[MACE-MPA-0+D3(BJ) (machine-learned potential)] MoSe2, sheet, -0.5% biaxial strain in its plane (remark: without LO-TO splitting): highest-frequency Γ mode without LO–TO splitting = 340 1/cm
[PBE] Ga5Sb4Bi [I-4m2], using the In5Sb4Bi cell parameters (remark: without LO-TO splitting): highest-frequency Γ mode without LO–TO splitting = 165 1/cm
[PET-OMat-S (machine-learned potential)] NbSi3CGe3 [R3m] (remark: without LO-TO splitting): highest-frequency Γ mode without LO–TO splitting = 734 1/cm
[PET-OMat-S (machine-learned potential)] Cu3MgO4 [P3m1] (remark: without LO-TO splitting): highest-frequency Γ mode without LO–TO splitting = 566 1/cm
[PBE] TiO2 (titanium(IV) oxide) [Fd-3m], (001) in-plane biaxial strain of +3% (remark: without LO-TO splitting): highest-frequency Γ mode without LO–TO splitting = 949 1/cm; vs experiment: unstrained TiO2 (rutile, P42/mnm): highest zone-centre phonon = 826 cm⁻¹ (Raman-active B2g mode)
[MACE-MPA-0+D3(BJ) (machine-learned potential)] ZnTeO4 [F-43m] (remark: without LO-TO splitting): highest-frequency Γ mode without LO–TO splitting = 830 1/cm
[PET-MAD-S 1.6 (machine-learned potential)] BN, sheet (remark: without LO-TO splitting): highest-frequency Γ mode without LO–TO splitting = 1231 1/cm
[PBE] tetragonal scheelite NaO4I, (001) in-plane biaxial strain of -3% (remark: without LO-TO splitting): highest-frequency Γ mode without LO–TO splitting = 805 1/cm; vs experiment: unstrained NaO4I (I41/a): highest zone-centre phonon = 847.3 cm⁻¹ (powder, 293 K, Raman)
[PBE] L12 GaFe3, uniaxial strain ∥ [001]: -2.4%, transverse dimensions constant (remark: without LO-TO splitting): highest-frequency Γ mode without LO–TO splitting = 304 1/cm
[r2SCAN+D3(BJ)] Ga2Li [Fm-3m] (remark: without LO-TO splitting): highest-frequency Γ mode without LO–TO splitting = 447 1/cm
[PBE] Ta2O5 [Cmmm], -2.4% uniaxial strain along [001], other dimensions held (remark: without LO-TO splitting): highest-frequency Γ mode without LO–TO splitting = 840 1/cm
[rigid-ion Morse (force field)] ScAl3O6 [R3], +3.6% uniaxial strain along [0001] (remark: without LO-TO splitting): highest-frequency Γ mode without LO–TO splitting = 848 1/cm
[PBE] TiSc3N4 [Pm-3m] (remark: without LO-TO splitting): highest-frequency Γ mode without LO–TO splitting = 557 1/cm
[PBEsol] BiInCs2F6 [Fm-3m] (remark: doubtful; without LO-TO splitting): highest-frequency Γ mode without LO–TO splitting = 408 1/cm
[PBEsol] Li2TaNbO6 [R3], at 2 GPa (remark: without LO-TO splitting): highest-frequency Γ mode without LO–TO splitting = 898 1/cm
[PET-OMat-S (machine-learned potential)] RuWN2 [P3m1] (remark: without LO-TO splitting): highest-frequency Γ mode without LO–TO splitting = 680 1/cm